Compound & Symmetry & System & Functional & Remark & Volume [Å³/atom] & expt. \\
\hline
TaRuCu$_4$ & F-43m, #216 & - & GGA-PBEsol & - & 12.4 & - \\
orthorhombic URe$_2$ & - & +2% biaxial strain in the (001) plane & MACE-MPA-0 (machine-learned potential) & - & 18.5 & unstrained URe2 (Cmcm): volume = 18.12 Å³/atom (diffraction) \\
gamma-manganous sulfide & P6$_3$mc, #186 & at 1.5 GPa & PET-OMat-S (machine-learned potential) & not the ground state & 22.1 & MnS (F-43m) at ambient pressure: volume = 21.95 Å³/atom (diffraction) \\
WSSe & P-6m2, #187 & P-6m2 order with 0% unlike pairs & GFN1-xTB (tight binding) & doubtful: it relaxed to a cell whose proportions differ from the given one's by over 8% & 17.9 & - \\